First-principles data

TmFe2Al (Pmma), (001) surface by r²SCAN -> work function Φ 3.67 eV
V2Mg2SrO8 (I4_1cd, no. 110) by r²SCAN -> theoretical density 3.85 g cm⁻³, E_hull (compound itself excluded from the hull) -11 meV per atom, E_coh 5.81 eV per atom
Cu2ZnTiSe4 (Pmn21), (010) surface by r²SCAN -> surface energy 0.21 J/m^2
MnMoB2 (Pmmn, no. 59) by r²SCAN -> theoretical density 7.61 g cm⁻³, E_hull (compound itself excluded from the hull) 9 meV per atom, E_coh 5.80 eV per atom, DOS at E_F 0.32 per eV per atom
(321)-oriented V4Zn3NdO12 surface (Im-3, no. 204) by r²SCAN (remark: perhaps lowered by a distortion) -> surface energy 1.30 J/m^2
(101)-oriented Nb2Ti2SrO6 surface (P4/mmm, no. 123) by r²SCAN -> work function Φ 3.21 eV
BiAgP2Se6 (R-3, no. 148) by r²SCAN -> clamped-ion permittivity ε_∞ computed with the r2SCAN functional 9.01
Ba2Mg2P3 (C2/m) by r2SCAN+rVV10 -> bulk modulus K 51 GPa
N2SeS2O2 (C2/c), As on S's site by the study of a defect (r2SCAN+rVV10, against HSE06's band edges) -> defect formation energy at mid-gap under the most favorable growth conditions 2.68 eV
InPt2Y (P6_3/mmc, no. 194) by r²SCAN -> net magnetization 0.00 Bohr magnetons per atom
DyRhZn (Pnma) by r²SCAN -> ΔE_f -0.79 eV per atom
BaMoP2O8 (P-1, no. 2) by r2SCAN+U -> atomic volume 14.2 A^3/atom; vs experiment: BaMoP2O8 (C2/m): volume = 14.06 Å³/atom (diffraction)
La3TaReO10 (Cm), neutral O vacancy by r²SCAN -> change in net magnetic moment per vacancy 0.00 μ_B
VZr15O32 (P1, no. 1) by r²SCAN -> ΔE_f -3.65 eV per atom
Ga7ReB8F32 (P1, no. 1) by r²SCAN (remark: the magnetic order is undecided) -> net magnetization 0.12 Bohr magnetons per atom
La2Zn6Si3 (P-62m) by r²SCAN -> net magnetization 0.00 Bohr magnetons per atom
Nb3C2 (R-3m) by r²SCAN -> bulk modulus K 250 GPa
AlFe5Mn2 (I4/mmm, no. 139) by r²SCAN -> theoretical density 6.94 g cm⁻³, E_hull (compound itself excluded from the hull) 59 meV per atom, E_coh 4.22 eV per atom, DOS at E_F 0.40 per eV per atom
NbPrNaKO5 (P4/nmm, no. 129), start: r²SCAN by GW (G0W0 from r2SCAN) (remark: 4f levels left out) -> computed electronic band gap 5.50 eV
(105)-oriented La4Sb3O4 surface (I4/mmm, no. 139) by r2SCAN+rVV10 -> work function Φ 3.68 eV
(10-10)-oriented Hg5Au6 surface (P6_3/mcm, no. 193) by r²SCAN -> work function Φ 4.60 eV
Ti3LiS6 (P-3m1, no. 164) by r2SCAN+rVV10 -> lowest E_f (antisite pair) 1.60 eV
(001)-oriented HgAg2SiTe4 surface (I-42m, no. 121) by HSE06, as a correction to r2SCAN+rVV10 (remark: about 0.5 eV more on a face of like energy) -> HSE06 ionisation potential (IP) 4.91 eV, electron affinity (EA) from the HSE06 hybrid functional 4.10 eV
LaGe2 (Cmmm, no. 65) by r²SCAN -> theoretical density 6.33 g cm⁻³, E_hull (compound itself excluded from the hull) 103 meV per atom, E_coh 4.55 eV per atom, DOS at E_F 0.57 per eV per atom; vs experiment: LaGe2 (α-ThSi2 type, I41/amd): density = 7.059 g/cm³ (pycnometric)